Li2ZrTeO6 (space group R3)
functional: G0W0 with the Bethe-Salpeter equation (from r2SCAN)
remark: estimated for the indirect exciton, with the direct one at 5.00 eV
calculated G0W0+BSE optical gap: 4.65 eV
experiment: band gap = 4.08 eV